Simulation summary

Calculations on V₂CrAlO₆ (space group No. 146) with HSE06 yield a calculated lowest direct bandgap of 2.85 eV, a density ρ of 4.80 g/cc and an energy above the convex hull of competing phases of 29 meV/atom.

With HSE06, we obtain for MgLi₂Cs₃PSeS (space group No. 129) a calculated lowest direct bandgap of 2.14 eV and a calculated SOC-corrected band gap of 2.11 eV.

With HSE06+D3, we obtain for HgSO₃F₂ (space group No. 14) a calculated lowest direct bandgap of 3.59 eV, a calculated SOC-corrected band gap of 3.41 eV, a density ρ of 5.66 g/cc and an energy above the convex hull of competing phases of 9 meV/atom.

Calculations on BiCsO₃ (space group No. 194) with HSE06 yield a calculated lowest direct bandgap of 2.80 eV and a calculated SOC-corrected band gap of 2.81 eV.

Calculations on SrCN2 (space group Pa-3) with HSE06 yield a calculated lowest direct bandgap of 5.90 eV and a calculated SOC-corrected band gap of 5.66 eV.

With HSE06, we obtain for ScCuTe₂ (space group No. 156) a calculated lowest direct bandgap of 1.47 eV and a calculated SOC-corrected band gap of 0.57 eV.

Calculations on ZrPd₂Ba₄O₈ (space group No. 71) with HSE06 yield a calculated lowest direct bandgap of 2.22 eV, a calculated SOC-corrected band gap of 1.75 eV, a density ρ of 6.65 g/cc and an energy above the convex hull of competing phases of 29 meV/atom.

With HSE06, we obtain for MgK₂Ge (space group No. 63) a calculated lowest direct bandgap of 0.57 eV and a calculated SOC-corrected band gap of 0.21 eV.

With HSE06, we obtain for HgSr₄As₂S₂ (space group No. 139) a calculated lowest direct bandgap of 1.55 eV and a calculated SOC-corrected band gap of 0.67 eV.

With HSE06, we obtain for ZnCdSiO₄ (space group No. 62) a calculated lowest direct bandgap of 4.03 eV and a calculated SOC-corrected band gap of 4.03 eV.

With HSE06+D3, we obtain for Li₂GeI₂Br₂ (space group No. 166) a calculated lowest direct bandgap of 3.05 eV, a calculated SOC-corrected band gap of 2.65 eV, a density ρ of 4.23 g/cc and an energy above the convex hull of competing phases of 40 meV/atom.

Calculations on ZrPtPb (space group F-43m) with HSE06 yield a calculated lowest direct bandgap of 2.05 eV and a calculated SOC-corrected band gap of 0.98 eV.

Calculations on Ac2MgZrTe6 (space group P21/c) with HSE06 yield a calculated lowest direct bandgap of 1.29 eV.

With HSE06, we obtain for Rh₃Al₅O₁₂ (space group No. 146) a calculated lowest direct bandgap of 3.86 eV and a calculated SOC-corrected band gap of 3.74 eV.

Calculations on CuGd₂RbO₄ (space group No. 164) with r²SCAN+U+rVV10 yield a calculated lowest direct bandgap of 3.41 eV.

Calculations on FeWGe (space group No. 216) with HSE06 yield a calculated lowest direct bandgap of 1.79 eV and a calculated SOC-corrected band gap of 0.81 eV.

Calculations on TiMgN₂ (space group No. 51) (spin-restricted) with r2SCAN yield a calculated lowest direct bandgap of 1.47 eV.

Calculations on VNb₇O₂₀ (space group No. 71) with PBEsol yield a calculated lowest direct bandgap of 1.44 eV.

Calculations on NaLiAl2O4 (space group P2/m) with HSE06 yield a calculated lowest direct bandgap of 7.55 eV.

Calculations on In₄SiTe₃Se (space group No. 205) with HSE06 yield a calculated lowest direct bandgap of 1.55 eV.

Calculations on BiSe₂ (space group No. 12) with HSE06 yield a calculated lowest direct bandgap of 1.30 eV.

With HSE06, we obtain for c-BN a calculated lowest direct bandgap of 10.65 eV and a density ρ of 3.54 g/cc. In experiments on BN (F-43m), the density is 3.48 g/cm³ (cubic, zincblende, theoretical density). In experiments on BN (hexagonal layered, P63/mmc), the smallest direct gap is 6.36 eV (film, 300 K, photocurrent excitation spectroscopy).

With HSE06, we obtain for Zr₂MgO₅ (space group No. 15) a calculated lowest direct bandgap of 6.06 eV and a calculated SOC-corrected band gap of 5.89 eV.

With r²SCAN+rVV10, we obtain for Bi₄AgLi₃Se₈ (space group No. 166) a calculated lowest direct bandgap of 1.74 eV.